Simulation summary

When zinc-blende BeS (F-43m) is calculated with r²SCAN+D3(BJ), the theoretical minimum direct band gap is 6.220 eV.
When Cd2ZnSeTe2 (C222) is calculated with HSE06, the theoretical minimum direct band gap is 1.112 eV.
We ran r²SCANh on Ca2LaNbO6 (R3) and found that its theoretical minimum direct band gap is 5.167 eV.
We ran HSE06 on rhombohedral Zn3Mg2S3Se2 (R3m) and found that its theoretical minimum direct band gap is 2.916 eV.
When KYS2 (R-3m) is calculated with HSE06, the theoretical minimum direct band gap is 4.096 eV.
We ran AM05 on trigonal Cu2BaTe2 (P-3m1) and found that its theoretical minimum direct band gap is 0.755 eV.
When trigonal Zn5HgS3Se3 (P3m1) is calculated with WC, the theoretical minimum direct band gap is 0.683 eV.
We ran GW (G₀W₀@HSE06) on CsGeTlCl6 (P312) and found that its theoretical minimum direct band gap is 4.077 eV.
We ran vdW-DF-C09 on MgSc2HfO6 (R3) and found that its theoretical minimum direct band gap is 4.593 eV.
When Cu2CdSiS4 (Pmn21) (at 2.5 GPa) is calculated with r²SCAN, the theoretical minimum direct band gap is 1.563 eV. Measurements on Cu2CdSiS4 (orthorhombic, Pmn21) at ambient pressure find a band gap of 2.45 eV.
When trigonal GeSi2 (P-3m1) (-0.5% (0001) biaxial strain) is calculated with HSE06, the theoretical minimum direct band gap is 2.010 eV.
We ran rSCAN on rhombohedral HgSiF6 (R-3) and found that its theoretical minimum direct band gap is 3.998 eV.
When Rb2AgAsF6 (Fm-3m) (on the lattice of Rb2NaAsF6) is calculated with evGW0@r²SCAN, the theoretical minimum direct band gap is 5.701 eV.
When MgBeZnSe3 (P3m1) (+3.6% shear strain between [1-100] and [0001]) is calculated with PBEsol, the theoretical minimum direct band gap is 2.026 eV.
We ran sX-LDA on MgCu2SiS4 (Pmn21) (-3.6% biaxial strain in the (010) plane, other dimensions held) and found that its theoretical minimum direct band gap is 3.289 eV. Measurements on unstrained MgCu2SiS4 (Pmn21) find a band gap of 3.2 eV (powder, UV/Vis/NIR diffuse reflectance).
We ran HSE06 on monoclinic KHF (C2/m) and found that its theoretical minimum direct band gap is 8.256 eV.
We ran DSH on monoclinic C6Br4O6Ru2 (C2/m) (P = 0.5 GPa) and found that its theoretical minimum direct band gap is 5.217 eV.
We ran r²SCAN on tetragonal ordered In0.4Al0.6P (I-4m2) (lattice parameters set to In2Al3As5 values) and found that its theoretical minimum direct band gap is 1.720 eV.
We ran optB88-vdW on MgZn2O3 (P-3m1) and found that its theoretical minimum direct band gap is 1.940 eV. Experimentally, MgZn2O3 (alloy, P63mc) has a band gap of 3.99 eV (film, optical transmission).
When hexagonal InTlThF6 (P-6) (+1.5% (0001) biaxial strain) is calculated with LAK, the theoretical minimum direct band gap is 2.731 eV.
When cubic GaYF6 (Fm-3m) is calculated with GLLB-SC, the theoretical minimum direct band gap is 11.95 eV.
When rhombohedral GeSb2S2Te2 (R3m) (+1.2% shear deformation between [11-20] and [0001]) is calculated with r²SCAN0, the theoretical minimum direct band gap is 0.433 eV.
We ran LDA on rhombohedral ordered Mg0.5Zn0.5O (R3m) and found that its theoretical minimum direct band gap is 1.749 eV. Measurements on Mg0.5Zn0.5O (alloy, P63mc) find a band gap of 4.5 eV (film).
We ran DD-RSH-CAM on cubic TlLiCs2Cl6 (Fm-3m) and found that its theoretical minimum direct band gap is 4.416 eV.